hexagonal GaN | r2SCAN+D4 | elastic constant C33: 408 GPa | elastic constant C44: 98.6 GPa | elastic constant C66: 116 GPa; vs expt.: C33 398 GPa (wurtzite), C44 105 GPa (wurtzite), C66 122 GPa (wurtzite, Brillouin scattering)
CaTi2O4-type MgCr2O4 | AM05 | elastic constant C33: 374 GPa | elastic constant C44: 118 GPa | elastic constant C66: 124 GPa
RTP (RbTiO(PO4)) | vdW-DF3-opt2 | elastic constant C33: 164 GPa | elastic constant C44: 54.1 GPa | elastic constant C66: 44.8 GPa
CsCl-type MgAg | MS2 | elastic constant C33: 91.3 GPa | elastic constant C44: 56.3 GPa | elastic constant C66: 56.3 GPa; vs expt.: C44 51.7 GPa (beta', single crystal, 77 K)
cubic CsPbCl3 (Pm-3m) | BLYP | elastic constant C33: 41.7 GPa | elastic constant C44: 5.2 GPa | elastic constant C66: 5.2 GPa; vs expt.: C44 5.04 GPa (by ultrasound)
yttrium iron garnet (Y3Fe5O12) | RPBE | elastic constant C33: 213 GPa | elastic constant C44: 64.0 GPa | elastic constant C66: 64.0 GPa; vs expt.: C44 76.6 GPa (garnet, 298 K)
hexagonal close-packed Ru | r2SCAN0 | elastic constant C33: 795 GPa | elastic constant C44: 240 GPa | elastic constant C66: 238 GPa; vs expt.: C33 624 GPa (hcp, 300 K), C44 180.6 GPa (hcp, single crystal, 298 K, adiabatic), C66 187.4 GPa (hexagonal, single crystal, 298 K)
η-TiNi3 | LDA | elastic constant C33: 434 GPa | elastic constant C44: 99.9 GPa | elastic constant C66: 120 GPa
NdB6 (Pm-3m) | HSEsol | elastic constant C33: 502 GPa | elastic constant C44: 70.9 GPa | elastic constant C66: 70.9 GPa; vs expt.: C44 59 GPa (single crystal, 200 K, ultrasonic)
EuB6 (Pm-3m) | r2SCAN+rVV10 | elastic constant C33: 460 GPa | elastic constant C44: 73.2 GPa | elastic constant C66: 73.2 GPa; vs expt.: C44 60 GPa (single crystal, 200 K, ultrasonic)
Nb4AlC3 MAX phase | revTPSS | elastic constant C33: 361 GPa | elastic constant C44: 172 GPa | elastic constant C66: 156 GPa
Ca3Al2Si3O12 (Ia-3d) | B3LYP | elastic constant C33: 306 GPa | elastic constant C44: 102 GPa | elastic constant C66: 102 GPa; vs expt.: C44 102.9 GPa (grossular garnet, single crystal, 300 K)
alpha-NbO2 | r2SCAN+rVV10 | elastic constant C33: 401 GPa | elastic constant C44: 91.0 GPa | elastic constant C66: 51.7 GPa; vs expt.: C33 388 GPa (low-temperature phase (distorted rutile), single crystal, low temperature), C44 94 GPa (295 K, ultrasonic velocities), C66 57 GPa (295 K, ultrasonic velocities)
CeS (Fm-3m) | vdW-DF-cx | elastic constant C33: 270 GPa | elastic constant C44: 29.0 GPa | elastic constant C66: 29.0 GPa
MgCu2-type LaAl2 | rVV10 | elastic constant C33: 141 GPa | elastic constant C44: 42.7 GPa | elastic constant C66: 42.7 GPa
TbB4 (P4/mbm) | optB86b-vdW | elastic constant C33: 439 GPa | elastic constant C44: 116 GPa | elastic constant C66: 133 GPa